Task: estimate the r2SCAN result for Cs2CuBeF6 in P-1, #2 (remark: the magnetic order is undecided).
Answer: max. atomic moment 0.77 Bohr magnetons, Js 0.07 T and FM stabilisation energy against the most favourable competing order 0.0 meV per magnetic atom

Q: What does r²SCAN+rVV10 give for Bi25O24Cl27 in Cm, #8?
A: The mass density is 7.24 g/cm3, the energy relative to competing phases is 10 meV/atom and the atomisation energy per atom is 3.68 eV/atom.

Q: What does r²SCAN+rVV10 give for CsLiPbO3 in P21/m, #11?
A: The magnetic moment per atom is 0.00 Bohr magnetons per atom.

Task: estimate the PBE result for Li2VCoAs2 in P-4m2, #115.
Answer: magnetic moment per atom 0.00 Bohr magnetons per atom

Task: estimate the r2SCAN result for ReNF in Pnma, #62.
Answer: G 74 GPa and modulus of elasticity 188 GPa

Task: estimate the r2SCAN result for Zr3Ni2PtGa3 in P-62m, #189.
Answer: magnetic moment per atom 0.00 Bohr magnetons per atom

Task: estimate the r2SCAN result for BeSiF6 in Fm-3m.
Answer: formation enthalpy -3.30 eV/atom

Task: estimate the PBE result for CsCl-type lanthanum monotelluride.
Answer: mean atomic volume 30.6 Å3/atom
When LaTe (Fm-3m) is measured, the volume is 33.32 Å³/atom (diffraction).

Q: What does r²SCAN+U+rVV10 give for LaMnO3 (lanthanum manganese oxide) in Pnma, #62?
A: The mean atomic volume is 12.0 Å3/atom.
Measurements on LaMnO3 (Pnma) find a volume of 12.24 Å³/atom (298 K, diffraction).

Task: estimate the r²SCAN+U result for BaSrNiPoO6 in I-4, #82.
Answer: calculated band gap 0.51 eV

Q: What does HSE06 give for Cs4Ni3IrO8 in Amm2, #38?
A: The HSE06 band gap is 1.13 eV.

Task: estimate the r²SCAN+U result for AgCoF3 perovskite (remark: the magnetic order is undecided).
Answer: magnetic moment per atom 0.00 Bohr magnetons per atom

Q: What does r²SCAN with spin-orbit coupling in second variation give for Ca3FeRhO6 in R-3c, #167?
A: The orbital magnetic moment of the most magnetic atom (r2SCAN) is 0.015 Bohr magnetons.

Task: estimate the r2SCAN result for LaRuSbO6 in P312, #149.
Answer: mass density 6.08 g/cm3, energy relative to competing phases 33 meV/atom and atomisation energy per atom 5.40 eV/atom

Task: estimate the r²SCAN+rVV10 result for Li2MnVO4 in Imma, #74.
Answer: mass density 4.33 g/cm3 and atomisation energy per atom 5.27 eV/atom

Q: What does r2SCAN give for Mg2(SO4)(TeO3) in P1?
A: The calculated smallest direct gap is 5.12 eV.

Q: What does r²SCAN+rVV10 give for Fe4Se3Br2 in P4?
A: The formation enthalpy is -0.40 eV/atom.

Task: estimate the r2SCAN result for Sc3ZrAl2Si4 in Amm2, #38.
Answer: magnetic moment per atom 0.00 Bohr magnetons per atom

Q: What does HSE06 give for LiH2(BH4) in I41md?
A: The magnetic moment per atom is 0.00 Bohr magnetons per atom.

Task: estimate the r2SCAN result for BeTi(PO4)2 in C2, #5.
Answer: formation enthalpy -2.69 eV/atom

Task: estimate the r²SCAN+rVV10 result for Cs2ThO3 in P63/mcm.
Answer: mean atomic volume 23.0 Å3/atom

Task: estimate the PBEsol+DMFT at 600 K with a fixed double counting, paramagnetic result for CoNi7H in F-43m (double counting: fixed, kelvin: 600).
Answer: DMFT-calculated electronic gap of the paramagnet 0.0 eV, DMFT quasiparticle mass enhancement m*/mb 2.8, Sommerfeld coefficient γ per formula unit from DMFT 183.9 mJ/(mol K²), max. long-lived local moment mz (DMFT, PM phase) 1.5 Bohr magnetons and largest equal-time local moment ⟨m_z²⟩^(1/2) from dynamical mean-field theory (DMFT) 1.83 Bohr magnetons

Q: What does r2SCAN give for Fe2Pt in I4/mmm, #139?
A: The formation enthalpy is -0.20 eV/atom.

Q: What does r2SCAN give for CdSO4 (cadmium(II) sulfate) in I41/a, #88?
A: The mean atomic volume is 11.2 Å3/atom.
Measurements on CdSO4 (Pmn21) find a volume of 12.12 Å³/atom (diffraction).

Task: estimate the r2SCAN result for BaAu2Pb2 in P4/nmm (no spin).
Answer: mass density 10.97 g/cm3, atomisation energy per atom 3.44 eV/atom and Fermi-level density of states 0.46 per eV per atom

Q: What does PBE give for Sc2Ni2SnTe in R3m?
A: The formation enthalpy is -0.80 eV/atom.

Task: estimate the PBE result for HoPtSn in P-62m, #189.
Answer: mean atomic volume 21.8 Å3/atom
In experiments on HoPtSn (P-62m), the volume is 21.00 Å³/atom (diffraction).

Q: What does r2SCAN give for LiTlSr2O4 in P2/m, #10?
A: The mass density is 6.33 g/cm3.

Task: estimate the r²SCAN+rVV10 result for TlAgS in Cmcm, #63.
Answer: mean atomic volume 25.1 Å3/atom

Q: What does r²SCAN+rVV10 give for Rb2TaBr6 in I4/mmm, #139?
A: The magnetic moment per atom is 0.00 Bohr magnetons per atom.

Q: What does HSE06 give for (PI3)(P3I5)(NH3)2 in P1, #1?
A: The calculated smallest direct gap is 2.05 eV.

Q: What does r²SCAN+rVV10 give for KInBr2 in R-3m, #166?
A: The magnetic moment per atom is 0.00 Bohr magnetons per atom.